{"formula": "RbMn4O8", "sg": "C2/m, No. 12", "xc": "HSE06 hybrid DFT", "calculated VBM–CBM gap [eV]": 0.0}
{"formula": "M-LiTa3O8", "xc": "GW (G₀W₀@r2SCAN)", "calculated VBM–CBM gap [eV]": 5.3}
{"formula": "K4NaCe3S8", "sg": "R-3m, No. 166", "xc": "r2SCAN+rVV10", "calculated VBM–CBM gap [eV]": 0.0}
{"formula": "C10H10N4O2S2", "sg": "P-1", "xc": "HSE06 hybrid DFT", "calculated VBM–CBM gap [eV]": 4.0}
{"formula": "CsNaNpBr6", "sg": "P-31c, No. 163", "xc": "r2SCAN+rVV10", "calculated VBM–CBM gap [eV]": 1.7}
{"formula": "CuVS2", "sg": "P63/mmc", "xc": "r2SCAN meta-GGA", "calculated VBM–CBM gap [eV]": 0.2}
{"formula": "BaAgCu2Cl6", "sg": "P-1", "xc": "r2SCAN+rVV10", "calculated VBM–CBM gap [eV]": 0.0}
{"formula": "TiO2-II", "sg": "Pbcn", "experimental value": "TiO2 (Pbcn): band gap = 3.18 eV (powder, nanostructure, valence-loss EELS and UV-VIS diffuse reflectance)", "xc": "GW (G₀W₀@r2SCAN)", "calculated VBM–CBM gap [eV]": 4.2}
{"formula": "Na2BaNp2O7", "sg": "I4/mmm, No. 139", "xc": "HSE06 hybrid DFT", "calculated VBM–CBM gap [eV]": 2.5}
{"formula": "SnTaNbO6", "sg": "P-31c, No. 163", "xc": "HSE06 hybrid DFT", "calculated VBM–CBM gap [eV]": 2.4}
{"formula": "Np2N2Se", "sg": "P-3m1", "xc": "HSE06 hybrid DFT", "calculated VBM–CBM gap [eV]": 1.7}
{"formula": "Ge2Nb2O7", "sg": "P21, No. 4", "xc": "HSE06 hybrid DFT", "calculated VBM–CBM gap [eV]": 2.7}
{"formula": "Ti4Pd5", "sg": "P63/mcm, No. 193", "xc": "r2SCAN meta-GGA", "calculated VBM–CBM gap [eV]": 0.0}
{"formula": "NbMn4Ir", "sg": "F-43m", "xc": "r2SCAN meta-GGA", "calculated VBM–CBM gap [eV]": 0.0}
{"formula": "ZrCrFe", "sg": "Amm2, No. 38", "xc": "r2SCAN meta-GGA", "calculated VBM–CBM gap [eV]": 0.0}
{"formula": "Sr4Ca4Co7FeO24", "sg": "Cm, No. 8", "xc": "HSE06 hybrid DFT", "calculated VBM–CBM gap [eV]": 0.0}
{"formula": "Ag3(PO4)2", "sg": "P1, No. 1", "xc": "HSE06 hybrid DFT", "calculated VBM–CBM gap [eV]": 1.4}
{"formula": "KCuPO4", "sg": "Cmce", "xc": "r2SCAN+U", "calculated VBM–CBM gap [eV]": 2.3}
{"formula": "Zr2NiAl2", "sg": "C2/c, No. 15", "xc": "r2SCAN meta-GGA", "calculated VBM–CBM gap [eV]": 0.0}
{"formula": "Ca2MgAu2", "sg": "P4/mbm", "xc": "r2SCAN meta-GGA", "calculated VBM–CBM gap [eV]": 0.0}
{"formula": "LaPtSbO6", "sg": "P312, No. 149", "xc": "HSE06 hybrid DFT", "calculated VBM–CBM gap [eV]": 4.2}
{"formula": "Sr2YPtO6", "sg": "P21/c, No. 14", "xc": "HSE06 hybrid DFT", "calculated VBM–CBM gap [eV]": 0.8}
{"formula": "Cu2Mg3Si4O14", "sg": "C2/c, No. 15", "xc": "r2SCAN meta-GGA", "calculated VBM–CBM gap [eV]": 0.7}
{"formula": "Cs5TlBr6", "sg": "C2/m", "xc": "HSE06 hybrid DFT", "calculated VBM–CBM gap [eV]": 5.2}